Computed values

Compound, Symmetry, Case, Functional, net magnetization [Bohr magnetons per atom], observed
Cd1 Cs4 F12 Ni3, #166, -, WC, 0.30, -
S4 Sn1 V1, #10, +3% biaxial strain in the (100) plane, PBE+D3(BJ), 0.14, -
Ba2 O8 V3 Y1, #65, -, PBE+U, 0.43, -
FePb2TaS6, Fm-3m, -, DFT-r2SCAN, 0.50, -
AlB2-type holmium diboride, -, +1% biaxial strain in the (0001) plane, WC, 1.27, "HoB2 (P6/mmm): net moment 3 μB/atom (in a field of 5 T, at 2 K, by magnetisation, on a single crystal)"
Ba3 C2 O12 V3, #189, -, PBE+U, 0.25, -
Br2 Co1 Cr1 S2, -, freestanding sheet, DFT-PBE, 0.49, -
NiAs-type chromium monotelluride, -, spins ferromagnetic, PW91, 1.79, "CrTe (B8_1 (NiAs type), P63/mmc): saturation moment per atom 1.23 μB (given as 2S)"
C1 Cr1 N1 Ti1, #8, +1% biaxial strain in the (001) plane, DFT-PBEsol, 0.00, -
bismuth manganite (BiMnO₃), #99, -, DFT (LDA), 0.79, "BiMnO3 (phase not stated): saturation moment per atom 0.72 μB (bulk, low temperature, per perovskite unit cell)"
Fe3 Ni1 Pd1 Pt1, #38, +1.6% uniaxial strain along [100], DFT-PBE, 1.67, -
As2 Mn1 V1, #164, -, DFT-PBE, 0.87, -